DFT results

Crystal  Symmetry  Case  Method  Remark  Result  experiment
TiSiO4  P2/c  -  DFT-LDA  -  average electron effective mass 1.56 m_e  -
BaCaAg2Zn2  P-3m1  -  PET-MAD-S 1.6 (machine-learned potential)  -  lowest Γ-point phonon frequency excluding acoustic modes (imaginary reported as negative) 58.64 cm⁻¹  -
Ta3MoV2C6  P4mm  -  HSE06 hybrid DFT  -  electronic density of states near the Fermi level (within about 0.4 eV) 0.352 states/eV per atom  -
MgIn3  Pm-3m  -  PET-OMAD-S (machine-learned potential)  -  mean atomic volume 23.8 Å^3/atom  -
Sc2AuGa3  P3m1  -  r²SCAN+SOC  -  electronic density of states near the Fermi level (within about 0.2 eV) 0.224 states/eV per atom  -
YIn4As5  I-4m2  -  GGA-PBEsol  doubtful: two programs disagree under PBEsol  ΔHf -0.32 eV atom⁻¹  -
LaYO2  R-3m  at 4.5 gigapascals  r2SCAN meta-GGA  -  lowest Γ-point phonon frequency excluding acoustic modes (imaginary reported as negative) 96.81 cm⁻¹  -
SrNiF6  R-3m  -1.5% biaxial strain in the (11-20) plane  r²SCAN+rVV10  -  elastic strain energy 2.502 meV atom⁻¹; average in-plane stress (tensile positive) -2.362 GPa  -
Zn2SnS4  I-42m  -  HSE06 hybrid DFT  -  max. Γ phonon freq. (computed cell) 357.4 cm⁻¹  -
Cu2CaSnSe3S  Cm  -  MS-PBEl  doubtful  hole effective mass (harmonic mean over directions) 0.758 m_e  -
InGa2Al3As6  P3m1  -  PET-OMAD-S+D3(BJ) (machine-learned potential)  without LO-TO splitting  maximum zone-center phonon frequency (no LO-TO splitting) 375 cm⁻¹  -
CdRhF6  R-3  with the lattice vectors of HgRhF6  GGA-PBEsol  without LO-TO splitting  maximum zone-center phonon frequency (no LO-TO splitting) 589 cm⁻¹  -
Sr3Ta2O8  R-3m  on the lattice of Ba3Ta2O8  EV93  -  mean electronic dielectric constant ε∞ 3.235; direction-averaged n(0) 1.799; linear birefringence (e-ray index minus o-ray index) 0.036  -
Ti3W2Si2C7  R3m  -  r2SCAN meta-GGA  -  calculated energy band gap 0.00 eV  -
TaNbCu2Si4  P4mm  -  optPBE-vdW  -  calculated energy band gap 0.00 eV  -
SrCuIn2Ge  I4mm  -  GGA-PBEsol  -  elastic stiffness c33 115.8 GPa; elastic stiffness c44 37.31 GPa; direction-averaged Drude plasma frequency 4.725 eV; in-plane Drude plasma frequency 5.396 eV; free-carrier plasma energy in the c direction 2.958 eV; product of resistivity and electron mean free path, averaged over directions 20.11 10⁻¹⁶ Ω m²  -
Rb2CuBi  Cmcm  -  GGA-PBEsol  -  lowest Γ-point phonon frequency excluding acoustic modes (imaginary reported as negative) 11.54 cm⁻¹  -
MnGa4  Im-3m  -  DFT-LDA  -  electronic density of states near the Fermi level (within about 0.4 eV) 0.517 states/eV per atom; max. atomic spin moment ms 0.895 μ_B  ordered moment = 0.8 μB (for Mn, at 1.5 K, by neutron powder diffraction, on a polycrystal)
CoNiCuSn2  P3m1  (11-20) biaxial strain, ε∥ = +2%, ε⊥ = 0  GGA-PBEsol  -  lowest Γ-point phonon frequency excluding acoustic modes (imaginary reported as negative) 96.75 cm⁻¹  -
SnGe  P3m1  biaxially strained by +1.5% in the (11-20) plane  AM05  -  lowest Γ-point phonon frequency excluding acoustic modes (imaginary reported as negative) 35.83 cm⁻¹  -
GeSi2  I-4m2  +1.2% [001] uniaxial strain  PBEsol on HSE06 bands + SOC  doubtful  one-third of the trace of the electron mobility tensor at 300 K 1424 cm²/(V s); electron mobility μe in the loading direction at T = 300 K 1915 cm²/(V s); μn (⊥ stress, avg., 300 K) 1178 cm²/(V s)  -
WSTe  R3m  biaxially strained by -0.5% in the (0001) plane  r²SCAN+D3(BJ)  -  cell parameter a 3.330 Å; unit-cell parameter c 19.89 Å; crystal density 8.959 g/cc; mean NN distance 2.519 Å; shortest S–X distance (X in the first shell) 2.424 Å; longest S–neighbour distance in the first coordination sphere 2.424 Å  -
LiCuGa2SeS3  P1  -  HSEsol  -  calculated energy band gap 2.77 eV  -
LaAgPb  P63mc  -  HSE06 hybrid DFT  -  lowest Γ-point phonon frequency excluding acoustic modes (imaginary reported as negative) 65.62 cm⁻¹  -